Calculations on CaHfGe<sub>2</sub>O<sub>7</sub> in #5 with r2SCAN shifted to the HSE06 gap yield a long-wavelength index of refraction of 1.78, an electronic contribution to the dielectric constant of 3.18, an index of refraction at 589 nm of 1.80, a birefringence in the long-wavelength limit of 0.035, a birefringence value (Δn) at λ = 589 nm of 0.037 and an Abbe number (ν<sub>d</sub>) of 52.
With r2SCAN meta-GGA, we obtain for BaSn<sub>2</sub>F<sub>10</sub> in #15 a mean Bader atomic volume of barium of 24.2 Å^3, a mean Bader atomic volume of tin of 9.4 Å^3 and a mean Bader atomic volume of fluorine of 14.2 Å^3.
With r2SCAN+rVV10, we obtain for Sr<sub>3</sub>Ni<sub>2</sub>Cu<sub>2</sub>Sb<sub>4</sub> in #164 a ⟨ε<sub>2</sub>^inter⟩ (800–2500 nm) of 12.
With r2SCAN+rVV10, we obtain for Tl<sub>6</sub>IBr<sub>5</sub> in #12 an average net Bader charge per Tl atom of 0.66 e, an average net Bader charge per I atom of -0.58 e and an average net Bader charge per Br atom of -0.67 e.
Calculations on YRhCu in P-6m2 with r2SCAN meta-GGA yield an ε<sub>2</sub>^inter(3 eV) of 15 and an ε<sub>2</sub>^inter(5 eV) of 5.5.
With r2SCAN meta-GGA, we obtain for Pt<sub>2</sub>NiGe in #69 an ε<sub>2</sub>^inter(3 eV) of 17 and an ε<sub>2</sub>^inter(5 eV) of 8.5.
With r2SCAN+SOC, we obtain for C<sub>2</sub>H<sub>8</sub>N<sub>8</sub>O<sub>6</sub> in #2 a SOC-induced valence-band spin splitting of 0.00 meV, a spin-splitting parameter α of the valence band of 0.00 eV Å, a spin-orbit-induced spin splitting in the conduction band of 0.00 meV and a k-linear conduction-band spin-splitting coefficient of 0.00 eV Å.
Calculations on VMoIr<sub>6</sub> in #187 with r2SCAN meta-GGA yield an ε<sub>2</sub>^inter(3 eV) of 40 and an ε<sub>2</sub>^inter(5 eV) of 12.
With r2SCAN meta-GGA, we obtain for GdRu<sub>2</sub>Al<sub>10</sub> in #63 an enthalpy of formation of -0.56 eV atom⁻¹.
With r2SCAN meta-GGA, we obtain for Y<sub>2</sub>Au<sub>4</sub>In<sub>3</sub> in #164 a DOS at E<sub>F</sub> of 0.37 per eV per atom.
Calculations on C10H6Cd2O10 in C2/c with r2SCAN+rVV10 yield a rigidity modulus of 19.2 GPa, a Young's modulus of 49.5 GPa, a Poisson ratio (ν) of 0.29, a density ρ of 3.05 g/cm³, a B of 34.7 GPa and an elastic anisotropy (universal index) of 2.3.
With r2SCAN meta-GGA, we obtain for Zr3NiAl3Si2 in P-62m a rigidity modulus of 77.9 GPa, a Young's modulus of 197 GPa, a Poisson ratio (ν) of 0.26, a density ρ of 5.28 g/cm³, a B of 139 GPa and an elastic anisotropy (universal index) of 0.59.
With r2SCAN+rVV10, we obtain for Rb<sub>3</sub>Pr<sub>2</sub>BiS<sub>6</sub> in #12 a mean Bader atomic volume of rubidium of 27.9 Å^3, a mean Bader atomic volume of praseodymium of 20.1 Å^3, a mean Bader atomic volume of bismuth of 22.5 Å^3 and a mean Bader atomic volume of sulfur of 33.9 Å^3.
Calculations on Ba<sub>4</sub>GaI<sub>2</sub>Br in #10 with r2SCAN+rVV10 yield an ε<sub>2</sub>^inter(0.5 eV) of 28, an ε<sub>2</sub>^inter(0.75 eV) of 16, an ε<sub>2</sub>^inter(1 eV) of 11, an ε<sub>2</sub>^inter(1.25 eV) of 7.9, an ε<sub>2</sub>^inter(1.5 eV) of 5.7 and an ε<sub>2</sub>^inter(2 eV) of 4.0.
With r2SCAN+U, we obtain for perovskite KUO<sub>3</sub> a maximum sphere-projected spin moment of 0.93 μB. When it is measured, the ordered moment is 0.2 μB (for U, roughly, at a low temperature, by neutron diffraction, on a powder).
Calculations on Y<sub>4</sub>Si<sub>2</sub>O<sub>7</sub>S<sub>3</sub> in #141 with r2SCAN meta-GGA yield a theoretical band-gap energy of 2.97 eV. When Y4Si2O7S3 (I41/amd) is measured, the band gap is 3.6 eV (approximate).
With r2SCAN meta-GGA, we obtain for V<sub>4</sub>MnRu in #123 a nearest-neighbour bond length d(V–Mn) of 2.56 Å, a nearest-neighbour V–V distance of 2.57 Å and a nearest-neighbour bond length d(V–Ru) of 2.59 Å.
Calculations on AgGa<sub>6</sub>Al<sub>2</sub> in #187 with r2SCAN meta-GGA yield an enthalpy of formation of 0.11 eV atom⁻¹.
With r2SCAN+rVV10, we obtain for rock-salt europium sulphide a μ_0M_s of 1.64 T and a spin polarization at the Fermi level of 82 %. Measurements on it find a saturation magnetisation of 1.488 T (low temperature, T to 0 K).
Calculations on ScNb<sub>2</sub>Ga<sub>2</sub> in #127 with r2SCAN meta-GGA yield a volume per atom of 17.6 A^3/atom.
With r2SCAN meta-GGA, we obtain for Ba<sub>2</sub>CaSn<sub>6</sub> in #164 a DOS at E<sub>F</sub> of 0.51 per eV per atom.
Calculations on SnBiAs<sub>2</sub> in #166 with r2SCAN+rVV10 yield a DOS at E<sub>F</sub> with SOC of 0.53 per eV per atom.
With r2SCAN meta-GGA, we obtain for ordered Zr<sub>0.25</sub>Ti<sub>0.75</sub>Ir in #123 a DOS at E<sub>F</sub> of 0.50 per eV per atom.
Calculations on Ba<sub>2</sub>Ag in #12 with r2SCAN meta-GGA yield a ρλ product along the least favorable axis of 39.3 ×10⁻¹⁶ Ω m² and a current spin polarization of -1 %.